First-principles data

cubic ordered Zn$_{0.25}$Cd$_{0.75}$O [Pm$\bar{3}$m] was studied in DFT-r2SCAN, where its formation energy from the elements equals -1.25 eV per atom.
The (1 0 0) face of tetragonal In$_4$AgNi [I422] (6.7 Å film) was studied in DFT-PBEsol, where its N(E) within ~0.2 eV of E$_F$ equals 0.457 states/eV per atom.
Within DFT-PBE, a (001)-oriented slab of YSb (about 9 Å thick, with Sc for the outermost Y) is found to have a vacuum work function of 4.27 eV.
The (1 0 0) face of tetragonal MnNaP [P4/nmm] (5.6 Å film) was studied in DFT-PBE, where its γ$_{surf}$ equals 0.94 J/m2.
Within PBE+D3(BJ), a nanosheet of trigonal GaInSeTe [P3m1] (2 layers) is found to have a mean nearest-neighbor separation of 2.643 Å, a distance between the outermost atomic planes of 13.69 Å and a mean interlayer spacing ⟨d⟩ of 8.595 Å.
The (1 0 1) face of defect stannite Ga$_2$ZnS$_4$ (18.6 Å film) was studied in DFT-PBEsol, where its conduction band minimum below the vacuum level equals 4.41 eV.
The (10$\bar{1}$0) face of wurtzite CdTe (4.0 Å film) was studied in DFT (LDA) (remark: doubtful: it includes the strain energy of another functional's geometry), where its γ$_{surf}$ equals 0.29 J/m2.
Within DFT-PBEsol, the (1 1 0) face of antifluorite PtK$_2$Cl$_6$ (13.7 Å film) is found to have a mean nearest-neighbor separation of 2.530 Å, a vertical distance between the film's topmost and bottommost nuclei of 13.39 Å and a smallest interatomic separation of 2.308 Å.
The (1 1 0) face of GaP (11.7 Å film) was studied in DFT-r2SCAN, where its ionization potential equals 5.61 eV. In the lab, it shows an ionisation energy of 6.01 eV ((110) face).
The (10$\bar{1}$0) face of trigonal SnMg$_2$S$_3$ [P$\bar{3}$m1] (16.4 Å film) was studied in DFT-PBEsol, where its conduction band minimum below the vacuum level equals 3.18 eV.
Within rSCAN, a nanosheet of MnCdBr$_2$Cl$_2$ is found to have a max. atomic spin moment m$_s$ of 4.418 Bohr magnetons.
trigonal AlGa$_2$InAs$_4$ [P3m1] was studied in PBE+D3(BJ), where its computed occupied-unoccupied gap equals 0.111 eV.
Within MACE-MPA-0+D3(BJ) (machine-learned potential), Ge substituting for N in ScInN2 [R-3m] (under +1.2% of biaxial strain in the (0001) plane ({111} on the underlying cubic axes), 1 in 14) is found to have a substitutional energy of 4.35 eV.
Within WC, a neutral H interstitial in InGaZnO4 [R3m] (28-atom cell, from the pure elements) is found to have an E$_f$ of 0.75 eV.
Within PBE+D3(BJ), a nanosheet of trigonal MoSeTe [P$\bar{3}$m1] (3 layers) (remark: doubtful) is found to have a conduction band minimum below the vacuum level of 3.67 eV.
Within DFT-PBEsol, the (1 0 0) face of tetragonal TiSrO$_3$ (8.2 Å film) is found to have a computed band gap E$_g$ of 2.47 eV. Experiment gives bulk TiSrO3 (perovskite, I4/mcm) a band gap of 3.22 eV (single crystal, 8 K, photoluminescence).
A silver-for-iridium substitution (AgIr) (next to 3 Ni, 1 Ru and 6 Si) in trigonal Ni$_2$Ir$_3$RuSi$_3$ [P3m1] (1 in 12) was studied in DFT (LDA) (remark: doubtful: it includes the strain energy of another functional's geometry), where its substitutional energy equals 1.60 eV.
Within DFT (LDA), ScInAl2N4 [Pm] is found to have a highest Γ-point phonon frequency of the simulation cell of 717.5 cm-1 and a formation energy referenced to the Pmn21 phases of InAlN$_2$ and ScAlN$_2$ of 19.96 meV atom⁻¹.
Within DFT-r2SCAN, a nanosheet of monoclinic MgP$_2$TiS$_6$ [C2] (1 layer) (remark: not the ground state) is found to have a conduction band minimum below the vacuum level of 4.25 eV.
A copper-for-zinc substitution (CuZn) in monoclinic WZnO$_4$ [P2/c] (1 in 4) was studied in DFT-PBEsol, where its computed maximum gap around the Fermi energy equals 1.621 eV and its computed occupied-unoccupied gap equals 0.000 eV.
Within DFT-PBE, the (110) surface of MoCu2Al [P4/mmm] (3.9 Å film) is found to have a mean nearest-neighbor separation of 2.478 Å, a vertical distance between the film's topmost and bottommost nuclei of 2.541 Å and a smallest interatomic separation of 2.474 Å.
Within DFT-PBE, a (11$\bar{2}$0)-oriented slab of CaSi$_2$ (about 8 Å thick) is found to have a N(E) within ~0.2 eV of E$_F$ of 0.337 states/eV per atom.
A sheet of rhombohedral CrCl3 [R-3] (1 layer) was studied in DFT-HSE06, where its max. atomic spin moment m$_s$ equals 3.005 Bohr magnetons.
A nanosheet of yellow TlI (2 layers) was studied in HSE06@PBE, where its ionization potential equals 5.53 eV. As measured, TlI (Cmcm) has an ionisation energy of 5.6 eV (photoelectric emission).
An iron-for-palladium substitution (FePd) in rhombohedral AuPd [R$\bar{3}$m] (1 in 16) was studied in DFT-PBE (remark: doubtful), where its substitutional energy equals 0.18 eV.
The (0 0 1) face of orthorhombic Ru$_2$Si [Pnma] (14.8 Å film) was studied in DFT-PBE (remark: doubtful: it includes the strain energy of another functional's geometry), where its γ$_{surf}$ equals 2.45 J/m2.
Within DFT-PBEsol, the (1 0 0) face of rutile (TiO$_2$) (13.8 Å film) is found to have a γ$_{surf}$ of 0.82 J/m2. As measured, TiO2 (rutile, P42/mnm) has a mean surface energy of 2.2 J/m² (calorimetry).
Within PET-MAD-S 1.6 (machine-learned potential), tetragonal ordered Ta$_{0.5}$Nb$_{0.5}$Te$_4$ [P422] (remark: without LO-TO splitting) is found to have a highest phonon wavenumber at q = 0 (without LO–TO splitting) of 202 cm-1.
A neutral silicon vacancy defect (VSi) (5-fold site) in CaBe2Ge2-type Ir$_2$CeSi$_2$ (30-atom cell, from the pure elements) was studied in DFT-r2SCAN (remark: doubtful: it includes the strain energy of another functional's geometry), where its E$_f$ equals 3.91 eV.
Within DFT-PBEsol, a selenium-for-arsenic substitution (SeAs) in monoclinic Mg$_2$K$_2$SbAs [C2/c] (1 in 4) (remark: doubtful) is found to have a M$_{tot}$ per cell of 0.222 Bohr magnetons and a max. atomic spin moment m$_s$ of 0.008 Bohr magnetons.
rhombohedral ordered Sn$_{0.375}$Si$_{0.625}$ [R3m] was studied in r2SCAN+rVV10, where its N(E) within ~0.4 eV of E$_F$ equals 0.038 states/eV per atom.
Within HSE06@PBE, the (10$\bar{1}$0) face of hexagonal ordered Ge$_{0.75}$Si$_{0.25}$ [P6$_3$mc] (7.0 Å film, hydrogen-capped) is found to have a computed minimum vertical band gap of 1.730 eV.